Simulation summary

Crystal; Symmetry; Case; Theory; Remark; Static εr; observed
SnC; P3m1, trigonal; ε_biax = +2.4% in the (0001) plane; r²SCAN; doubtful; 14.1; -
Lu2HfZrN2O4; C2; -; r²SCAN; -; 42.1; -
LiYRhP; F-43m; -; GGA-PBEsol; doubtful; 29.1; -
rutile GeO2; P42/mnm; -; r²SCAN+D3(BJ)-ATM; -; 12.8; static permittivity = 14.5 (single crystal, in the basal plane, infrared reflectance)
wurtzite-derived MoZn₃N₄; -; -3% equibiaxial strain in (001), other strain components zero; GGA-PBEsol; -; 13.3; -
K2GeF2Cl4; I4/mmm; -; r²SCAN; -; 7.2; -
CdIn2S4; P-42m; -; r²SCAN; -; 9.2; CdIn2S4 (Fd-3m): static permittivity = 17
Ga₃InS₂Te₄; P1, triclinic; -; GGA-PBEsol; doubtful; 13.8; -